Shear modulus: calculated and measured

CsCl-type TlBr
- calculated, HSE: 8.04 GPa
- calculated, GGA-PBEsol: 11.18 GPa
- calculated, DFT-LDA: 13.1 GPa
- calculated, GGA-PBE: 7.49 GPa
- calculated, RPBE: 3.72 GPa
- measured: 8.96 GPa (CsCl type, single crystal, 298 K, Hill average of single-crystal constants, ultrasonic pulse)
- measured: 8.79 GPa (CsCl type, single crystal, 300 K, Hill average of single-crystal constants, ultrasonic pulse)
- measured: 8.9 GPa

V2AlC MAX phase (P63/mmc)
- calculated, rVV10: 130 GPa
- calculated, PBE0: 148 GPa
- calculated, DFT-LDA: 147 GPa
- calculated, r²SCAN: 139 GPa
- calculated, GGA-PBE: 133 GPa
- measured: 116 GPa (polycrystal, ultrasonic speeds of sound)

Be2SiO4 (R-3)
- calculated, r²SCAN: 104 GPa
- calculated, GGA-PBE: 96 GPa
- calculated, GGA-PBEsol: 95.2 GPa
- calculated, PBE0: 104 GPa
- calculated, HSE: 104 GPa
- measured: 98.9 GPa (phenacite, single crystal, 298 K, isotropic average)

2H-CdI2
- calculated, r2SCAN+rVV10: 9 GPa
- calculated, DFT-LDA: 11.15 GPa
- calculated, rVV10: 8.55 GPa
- measured: 8.51 GPa (CdI2 type, 298 K, Hill average from single-crystal constants, Brillouin scattering)

γ-Y2Si2O7 (P21/c)
- calculated, r2SCAN+rVV10: 65.55 GPa
- calculated, r²SCAN: 66 GPa
- calculated, MACE-MPA-0 (machine-learned potential): 60.14 GPa
- calculated, GGA-PBE: 62.64 GPa
- measured: 61 GPa (γ, ceramic)

δ-AlO(OH) (Pmn21)
- calculated, HSE: 143 GPa
- calculated, GGA-PBE: 130 GPa
- calculated, DFT-LDA: 162 GPa
- calculated, r²SCAN: 147 GPa
- calculated, GGA-PBEsol: 151.3 GPa
- measured: 145.2 GPa (single crystal, Brillouin scattering)

alpha-MoSi2 (I4/mmm)
- calculated, HSE: 205 GPa
- calculated, r²SCAN: 196 GPa
- calculated, DFT-LDA: 194 GPa
- calculated, PBE0: 209 GPa
- calculated, GGA-PBEsol: 190 GPa
- measured: 162.9 GPa (tetragonal, 298 K, about 95% dense, 5.966 g/cc)

fresnoite (Ba2TiSi2O8)
- calculated, r²SCAN: 41 GPa
- calculated, HSE: 37.2 GPa
- calculated, r2SCAN+U: 40 GPa
- calculated, GGA-PBEsol: 33 GPa
- measured: 42.1 GPa (fresnoite, 298 K, isotropic average, constant electric field)